1. tetragonal PbTiO$_{3}$, under uniaxial strain of +1.6% in the [001] direction: DFT-PBE static dielectric constant 31.1; vs lab value: unstrained PbTiO3 (P4mm): static permittivity 200 (ceramic, approximate)
2. HfGeO$_{4}$ (space group #113): DFT-PBEsol lowest optical phonon at the zone centre (negative if imaginary) 91.19 cm⁻¹, mean electronic relative permittivity 4.714, long-wavelength refractive index (mean over directions) 2.171, birefringence (extraordinary less ordinary index) 0.117
3. Si$_{3}$CGe$_{2}$ (space group #8): DFT-PBEsol volume 17.1 Å³ per atom
4. Mg2CdSnSe4 (space group Pmm2): rev-vdW-DF2 density 4.477 g/cm³, mean distance to the nearest neighbour 2.681 Å, lattice constant a 7.345 Å, lattice constant b 7.359 Å, lattice constant c 4.087 Å, mean distance from the Se site to its 4 nearest neighbours 2.738 Å
5. Cu3SSe2 (space group Cmcm): DFT-PBE elastic Debye temperature 249.3 K
6. half-Heusler MnPtSb: DFT-PBE bulk modulus 110 GPa
7. CdNi3O4 (space group Pm-3m), +0.5% uniaxial strain along [111]: DFT-PBEsol (remark: doubtful) magnetic moment 0.19 μB per atom
8. BaPbSn$_{2}$O$_{6}$ (space group #123): DFT-PBEsol volume 13.8 Å³ per atom
9. SnSiO$_{4}$ (space group #164), lattice fixed to that of GeSiO$_{4}$: DFT-HSE06 calculated smallest direct gap 4.849 eV
10. HfZrTi2O8 (space group Cmm2): SevenNet-0+D3(BJ) (machine-learned potential) volume 11.7 Å³ per atom
11. ReSTe (space group R3m): DFT (LDA) volume 19.9 Å³ per atom; vs lab value: ReSTe (F-43m): volume 21.11 Å³/atom (296 K, diffraction)
12. SrGa$_{2}$ (space group #191): rev-vdW-DF2 lowest optical phonon at the zone centre (negative if imaginary) 66.91 cm⁻¹
13. MoWN2 (space group P3m1), +1% biaxial strain in the (10-10) plane: DFT-PBEsol density of states within about 0.4 eV of the Fermi level 0.467 states/eV per atom
14. AuSn (space group #156): revTPSS (remark: doubtful: it includes the strain energy of another functional's geometry) formation energy 0.02 eV per atom; vs lab value: AuSn (P63/mmc): formation enthalpy -30.5 kJ/mol (at 273 K, by metal solution calorimetry)
15. W$_{2}$Se$_{3}$Te (space group #156): PBE0@PBE calculated smallest direct gap 2.337 eV
16. SiGe (space group #187), (10$\bar{1}$0)-plane biaxial strain: +1.6%: DFT-PBE lowest optical phonon at the zone centre (negative if imaginary) 53.74 cm⁻¹
17. In3PAs2 (space group I-4m2), +3% biaxial strain in the (001) plane: GFN1-xTB (tight binding) volume 28.0 Å³ per atom
18. CsKH$_{6}$SnO$_{6}$ (space group #146), (0001)-plane biaxial strain: +3%: DFT-PBE electron effective mass 0.44 electron masses
19. Co$_{4}$TiZrSi$_{4}$ (space group #12): DFT-PBE (remark: doubtful: it includes the strain energy of another functional's geometry) formation energy -0.69 eV per atom
20. W$_{5}$Mo$_{2}$ (space group #69), (001) plane strained biaxially by +3%, remaining dimensions unchanged: PET-OMat-S (machine-learned potential) energy relative to the unstrained cell 53.87 meV/atom, mean in-plane stress, positive in tension 16.68 GPa
21. SnGe$_{3}$S$_{4}$ (space group #12): AM05 formation energy -0.24 eV per atom
22. Mg$_{4}$ZrN$_{4}$ (space group #215), (001)-plane biaxial strain: +0.5%: DFT-PBE calculated band gap 2.40 eV
23. H$_{2}$HfWO$_{6}$ (space group #148): DFT-r2SCAN volume 9.0 Å³ per atom
24. InBN$_{2}$ (space group #166): DFT-PBEsol (remark: doubtful: the cell is unstable against strain in DFT) elastic constant C11 -1400 GPa, elastic constant C12 1977 GPa, elastic constant C13 126.7 GPa, elastic constant C33 503.5 GPa, elastic constant C44 72.09 GPa
25. SnO, two-dimensional (2D) nanosheet: DFT-r2SCAN electron affinity 2.30 eV
26. SnC (space group #187): DFT-PBE density of states within about 0.2 eV of the Fermi level 0.484 states/eV per atom, mean Fermi velocity 7.852 10⁵ m/s, energy relative to the P63mc structure 837.2 meV/atom
27. beta-pyrochlore CsOs$_{2}$O$_{6}$, (001) plane strained biaxially by +3%, remaining dimensions unchanged: DFT-PBEsol density of states within about 0.4 eV of the Fermi level 0.644 states/eV per atom, energy relative to the unstrained cell 24.94 meV/atom, mean in-plane stress, positive in tension 8.919 GPa
28. SnCSi$_{6}$ (space group #111): MACE-MPA-0 (machine-learned potential) formation energy 0.24 eV per atom
29. CaZn$_{5}$O$_{6}$ (space group #146): rigid-ion Morse (force field) bulk modulus 129 GPa
30. CoAgCu (space group #156): MACE-MPA-0 (machine-learned potential) (remark: not the ground state) volume 13.8 Å³ per atom
31. Sn2SO, sheet, +2% biaxial strain in its plane: DFT-PBEsol energy relative to the unstrained cell 3.292 meV/atom, mean in-plane stress, positive in tension 0.730 N/m
32. BaPbHf2O6 (space group Pmm2): MACE-MPA-0+D3(BJ) (machine-learned potential) (remark: without LO-TO splitting) highest zone-center phonon 730 cm⁻¹